First-principles data

When CuPt-ordered GaAlAs2 is calculated with MACE-MPA-0 (machine-learned potential) (remark: without LO-TO splitting), the highest optical phonon frequency at Γ is 330 1/cm.
We ran r2SCAN meta-GGA on rock-salt potassium chloride (remark: without LO-TO splitting) and found that its highest optical phonon frequency at Γ is 150 1/cm. In experiments on it, the highest zone-centre phonon is 145.4 cm⁻¹.